{"formula": "Zr₃TiS₈", "case": "free-standing 2D crystal", "xc": "SCAN", "conduction band minimum below the vacuum level [eV]": 5.54}
{"formula": "2H-SnS₂", "case": "free-standing 2D crystal, 2-layer slab", "experimental value": "SnS2 (P-3m1): electron affinity 4.16 eV (single crystal, 300 K, slight surface contamination, possible band bending, XPS and IPES)", "xc": "DFT (LDA)", "conduction band minimum below the vacuum level [eV]": 5.56}
{"formula": "rutile IrO₂", "case": "neutral oxygen vacancy (V(O)), 24-atom host supercell", "xc": "DFT (r2SCAN)", "average displacement of first-nearest-neighbor atoms away from the defect site [Å]": -0.133, "maximum displacement of a host atom from its unrelaxed position [Å]": 0.212}
{"formula": "tetragonal Si₃Ge", "sg": "#115", "xc": "Tersoff (force field)", "G_Hill [GPa]": 54.25, "Hill-averaged Young's modulus [GPa]": 136.0, "ΔE_mix vs. Fd-3m Si and Fd-3m Ge [meV/atom]": 5.782, "Hill-averaged Poisson ratio": 0.253, "aggregate compressional wave velocity V_P [km/s]": 7.215, "speed of sound (shear waves, polycrystal) [km/s]": 4.146}
{"formula": "monoclinic RuPtRh₂Ni₂", "sg": "#12", "xc": "SevenNet-0 (machine-learned potential)", "incompressibility [GPa]": 257}
{"formula": "tetragonal Zr₂CN", "sg": "#123", "case": "(110) facet, 4.7 Å thin film", "xc": "DFT-PBE", "mean NN distance [Å]": 2.214, "separation of the film's two opposite outermost atomic planes [Å]": 2.330, "minimum distance between any two atoms [Å]": 2.179}
{"formula": "cinnabar-type HgTe", "case": "(10-10) facet, 13.0 Å thin film", "experimental value": "bulk HgTe (F-43m): band gap 0.0 eV (300 K)", "xc": "DFT-PBEsol", "calculated E_g (direct) [eV]": 0.873}
{"formula": "rhombohedral Mg₃ZnN", "sg": "#166", "case": "neutral carbon interstitial (Cᵢ), 40-atom host supercell", "xc": "DFT-PBE", "DOS within ~0.4 eV of E_F [states/eV per atom]": 0.319}
{"formula": "orthorhombic ScTaFe", "sg": "#69", "case": "(110) facet, 4.5 Å thin film", "xc": "DFT-PBE", "remark": "doubtful", "vacuum work function [eV]": 3.66}
{"formula": "monoclinic SbNbTe₄", "sg": "#10", "case": "tin-on-niobium substitution (Sn(Nb)), on 1 of 4 sublattice sites", "xc": "DFT-PBEsol", "substitution energy E_sub [eV]": 0.49}
{"formula": "rhombohedral Sb₂S₃", "sg": "#166", "xc": "optB88-vdW", "remark": "doubtful: the gap is so narrow that the bands may be inverted", "m_e* [mₑ]": 0.16}
{"formula": "BeCl2", "sg": "P-3m1", "case": "sheet, 1 layer", "xc": "PBEsol+D3(BJ)", "cleaving energy [J/m2]": 0.30}
{"formula": "tetragonal CsMn₂P₂", "sg": "#139", "case": "(101) facet, 10.9 Å thin film", "xc": "DFT (LDA)", "DOS within ~0.2 eV of E_F [states/eV per atom]": 0.664, "spin polarization near the Fermi level [%]": -39.49, "largest local magnetic moment (spin contribution) [μB]": 2.921}
{"formula": "rhombohedral KNaI₂", "sg": "#166", "case": "(11-20) facet, 4.7 Å thin film", "xc": "PW91", "calculated E_g (direct) [eV]": 4.038}
{"formula": "ZrV2CN2", "sg": "P3m1", "xc": "DFT-PBE", "DOS within ~0.2 eV of E_F [states/eV per atom]": 0.619}
{"formula": "Hf2TiSnS8", "sg": "Cm", "case": "sheet, 1 layer", "xc": "DFT (LDA)", "E_vac − E_VBM [eV]": 6.37}
{"formula": "tetragonal Hf₂GeSiO₈", "sg": "#119", "xc": "DFT-PBE", "calculated maximum gap around the Fermi energy [eV]": 4.812, "calculated gap between the highest occupied and lowest unoccupied levels [eV]": 4.812}
{"formula": "orthorhombic FeCoB₂", "sg": "#31", "case": "(100) facet, 7.5 Å thin film", "xc": "PET-OMat-S (machine-learned potential)", "surface formation energy [J/m2]": 2.98}
{"formula": "hexagonal GaSe", "sg": "#187", "experimental value": "formation enthalpy -159 kJ/mol (298 K)", "xc": "r²SCAN+rVV10", "remark": "doubtful: it includes the strain energy of another functional's geometry", "E_form [eV per atom]": -0.67}
{"formula": "cotunnite-type BaH₂", "experimental value": "formation enthalpy -172 kJ/mol (α, PbCl2 type, 298 K)", "xc": "SCAN", "remark": "doubtful: it includes the strain energy of another functional's geometry", "E_form [eV per atom]": -0.63}
{"formula": "HfTiN2", "sg": "P-6m2", "case": "neutral Hf vacancy, 36-atom cell", "xc": "DFT-PBE", "DOS within ~0.4 eV of E_F [states/eV per atom]": 0.304}
{"formula": "tetragonal SiO₂", "sg": "#82", "case": "(110) facet, 12.5 Å thin film", "experimental value": "SiO2 (amorphous): ionisation energy 9.4 eV", "xc": "DFT-PBE", "E_vac − E_VBM [eV]": 8.09}
{"formula": "tetragonal CoAl₂", "sg": "#139", "xc": "DFT-PBE", "DOS within ~0.2 eV of E_F [states/eV per atom]": 0.497, "Fermi-surface average of v_F [10⁵ m/s]": 3.167, "G_Hill [GPa]": 63.08, "Hill-averaged Young's modulus [GPa]": 164.9, "C11 [GPa]": 170.2, "C12 [GPa]": 147.9}
{"formula": "orthorhombic Ti₂Pd₃", "sg": "#63", "case": "silver-on-palladium substitution (Ag(Pd)) (next to 4 Pd and 8 Ti), dopant: Ag, 8.33%", "xc": "DFT-PBE", "DOS within ~0.4 eV of E_F [states/eV per atom]": 0.916}